formula & space group & system & theory & remark & average volume per atom [Å3/atom] & experimental value \\
\hline
chalcopyrite silver aluminum telluride & - & - & MACE-MPA-0 (machine-learned potential) & - & 31.7 & volume = 29.31 Å³/atom (diffraction) \\
open-framework Si (Si24) & Cmcm & at 8 GPa & spline MEAM (force field) & - & 18.5 & Si (Fd-3m) at ambient pressure: volume = 20.02 Å³/atom (300 K, diffraction) \\
tetragonal Ba122 & - & under biaxial strain of -0.75% in the (110) plane & PBE & doubtful & 19.7 & unstrained BaFe2As2 (I4/mmm): volume = 20.43 Å³/atom (293 K, diffraction) \\
InGaAlP3 & P3m1 & under biaxial strain of -1% in the (0001) plane & PBE & - & 22.4 & - \\
scandium oxide & R3m & - & PBE & - & 12.5 & Sc2O3 (Ia-3): volume = 11.80 Å³/atom (diffraction) \\
ZrTiSi2 & Pmc21 & +1% uniaxial strain along [001] & PBEsol & - & 16.1 & - \\
CoAl4 & R-3m & - & SevenNet-0 (machine-learned potential) & - & 15.0 & - \\
HfSiC2 & P63mc & - & SevenNet-0 (machine-learned potential) & - & 13.0 & - \\
ordered In0.5Ga0.25Al0.25P & P3m1 & P3m1-ordered, unlike-pair fraction 10% & PET-OMAD-S (machine-learned potential) & - & 22.8 & - \\
Ni4GeS8 & F-43m & - & PBE & - & 17.6 & - \\
SrCd3F8 & Pm-3m & - & PW91 & - & 14.4 & - \\
Ca2TiPbO6 & P4/mmm & - & RPBE & - & 14.0 & - \\
BiIn2GaO6 & R3 & - & MACE-MPA-0 (machine-learned potential) & - & 13.3 & - \\
Mg3ZnO4 & P3m1 & +1.5% biaxial strain in the (11-20) plane & rigid-ion Morse (force field) & - & 12.1 & - \\
KCu2NbSe4 & Ama2 & at 2 gigapascals & PET-OMat-S (machine-learned potential) & - & 24.7 & KCu2NbSe4 (Ama2) at ambient pressure: volume = 25.42 Å³/atom (diffraction) \\
LiCa3MgB3N6 & R-3m & under biaxial strain of +1.2% in the (0001) plane & BLYP & - & 12.9 & - \\